First-principles data

- GePRh2Sr in I4mm: hybrid DFT (HSE06) volume 17.9 A^3/atom
- BaCd2Pb3S6 in C2/m: DFT (r2SCAN) volume 25.6 A^3/atom
- AlNbO4 in F-43m: PET-OMat-S (machine-learned potential) volume 24.4 A^3/atom
- γ-TiCu in P4/nmm, +2.4% biaxial strain in the (100) plane: r2SCAN+D3(BJ)-ATM volume 14.2 A^3/atom [observed: unstrained TiCu (P4/nmm): volume = 14.22 Å³/atom (diffraction)]
- AlB3N4 in P-4m2, at 12 GPa: BLYP volume 6.9 A^3/atom
- Al9NbTi2 in P-3m1: PET-OMAD-S (machine-learned potential) volume 15.5 A^3/atom
- post-perovskite GeMgO3: rigid-ion Morse (force field) volume 9.4 A^3/atom [observed: GeMgO3 (C2/c): volume = 10.88 Å³/atom (293 K, diffraction)]
- ordered Cd0.2Zn0.8Te in Imm2: PET-OMAD-S (machine-learned potential) volume 29.2 A^3/atom
- Au2Ta3 in I4/mmm: EAM (force field) (remark: doubtful: it relaxed to a cell whose proportions differ from the given one's by over 8%) volume 18.2 A^3/atom
- AgAl5 in Pmmm: PET-OMat-S (machine-learned potential) volume 16.7 A^3/atom
- ordered AlP0.5Sb0.5 in I-42d: DFT (r2SCAN) volume 24.6 A^3/atom
- CrNb5 in Cmmm: DFT-PBEsol volume 16.5 A^3/atom
- AgNiTe in F-43m: DFT (LDA) volume 17.8 A^3/atom
- Pd4Pt in Fmmm: DFT (r2SCAN) volume 15.0 A^3/atom
- BrNTh in P4/nmm: DFT (LDA) (remark: doubtful: it relaxed to a cell whose proportions differ from the given one's by over 8%) volume 19.9 A^3/atom
- Al2AsIn2Sb3 in P-4m2: DFT (r2SCAN) volume 30.6 A^3/atom